Calculated properties

Task: estimate the LAK result for hexagonal ZrCo6Si6 (P6/mmm, #191) (remark: doubtful: the average over energy may be far from the value at the Fermi level itself, and can even change the other way).
Answer: average DOS within approximately ±0.4 eV of the Fermi level 0.491 states/eV per atom

Q: What does DFT-LDA give for monoclinic MoW2Mn6Si3 (C2/m, #12) (remark: doubtful: it includes the strain energy of another functional's geometry)?
A: The formation energy is -0.3 eV per atom.

Task: estimate the MACE-MPA-0 (machine-learned potential) result for monoclinic SnSi4Ge4C (Cm, #8).
Answer: K0 69 GPa

Q: What does HSE06 hybrid DFT give for the (001) surface plane of orthorhombic CaAs2 (Pnma, #62) (10.4 Å thick layer) (remark: doubtful: it includes the strain energy of another functional's geometry)?
A: The E_surf is 0.7 J/m².

Q: What does MS0 give for the (100) surface of ScZr2In3 (Cmmm) (8.8 Å film) (remark: doubtful: it includes the strain energy of another functional's geometry)?
A: The E_surf is 1.3 J/m².

Q: What does r2SCAN meta-GGA give for the (11-20) surface of CsReCl6 (R-3) (4.7 Å film)?
A: The E_surf is 0.1 J/m².

Task: estimate the r2SCAN meta-GGA result for a neutral Ti-on-Ru antisite defect (next to 2 Al and 6 Ti) in orthorhombic Ti5Ru6Al (Immm, #71) (supercell of 24 atoms).
Answer: average nearest-neighbor outward relaxation at the defect site 0.064 angstrom and maximum host-atom displacement 0.076 angstrom

Q: What does r2SCAN meta-GGA give for the (100) surface of MoRh2Co (I4/mmm) (3.8 Å film) (remark: doubtful)?
A: The spin polarization around the Fermi energy is 9.81 %.

Q: What does r²SCAN+rVV10 give for a neutral H vacancy (10-fold site) in rhombohedral La2PoH4 (R-3m, #166) (49-atom supercell, referenced to the pure elements)?
A: The defect formation energy is 1.2 eV.

Q: What does HSE06 hybrid DFT give for hexagonal CdO (cadmium monoxide) (P63/mmc, #194)?
A: The atomic volume is 15 A^3/atom.
Experimentally, CdO (Fm-3m) has a volume of 12.95 Å³/atom (diffraction).

Task: estimate the PET-MAD-S 1.6 (machine-learned potential) result for Pt6Ga8Si (R-3).
Answer: atomic volume 16 A^3/atom

Task: estimate the PET-OMat-S (machine-learned potential) result for orthorhombic Be2Zn3SSe4 (Imm2, #44).
Answer: atomic volume 20 A^3/atom

Q: What does r2SCAN meta-GGA give for YHfB4 (P-3m1)?
A: The average DOS within approximately ±0.4 eV of the Fermi level is 0.213 states/eV per atom.

Task: estimate the HISS result for the (110) surface plane of tetragonal Ga2PBi (I-42d, #122) (8.3 Å thick layer).
Answer: calculated minimum direct energy gap 1.825 eV

Q: What does HSE06 hybrid DFT give for the (001) surface plane of orthorhombic La2Au (Pnma, #62) (14.1 Å thick layer)?
A: The average DOS within approximately ±0.2 eV of the Fermi level is 0.809 states/eV per atom.

Q: What does HSE06 hybrid DFT give for trigonal RhPt4Cu7 (P-3m1, #164)?
A: The K0 is 190 GPa.

Q: What does HSEsol give for the (110) surface plane of tetragonal RhPd8 (I4/mmm, #139) (11.6 Å thick layer)?
A: The work function φ is 5.2 eV.

Task: estimate the MS-B86bl result for the (0001) surface plane of hexagonal ZrZn3 (P63/mmc, #194) (10.8 Å thick layer).
Answer: average DOS within approximately ±0.2 eV of the Fermi level 0.627 states/eV per atom

Q: What does EAM (force field) give for the (010) surface plane of monoclinic TiPd (P21/m, #11) (9.0 Å thick layer) (remark: doubtful)?
A: The E_surf is 1.4 J/m².

Q: What does DFT (PBEsol) give for a neutral Mn-on-Ca antisite defect in rhombohedral CaMnF6 (R-3, #148) (32-atom supercell, referenced to the pure elements)?
A: The defect formation energy is 4.8 eV.

Q: What does r2SCAN meta-GGA give for a neutral native N interstitial in orthorhombic ordered YSc2.5Ga0.5N4 (C222, #21) (32-atom supercell, referenced to the pure elements)?
A: The defect formation energy is 1.5 eV.

Q: What does HSE06 hybrid DFT give for the (110) surface plane of tetragonal Y4RuCu3 (P4/mmm, #123) (4.8 Å thick layer)?
A: The average DOS within approximately ±0.2 eV of the Fermi level is 0.669 states/eV per atom.

Q: What does DFT (PBEsol) give for the (11-20) surface plane of trigonal Y3PS2 (P-3m1, #164) (5.8 Å thick layer)?
A: The work function φ is 3.0 eV.

Q: What does DFT (PBEsol) give for the (110) surface plane of orthorhombic SrY3In2 (Pmc21, #26) (9.3 Å thick layer)?
A: The work function φ is 3.4 eV.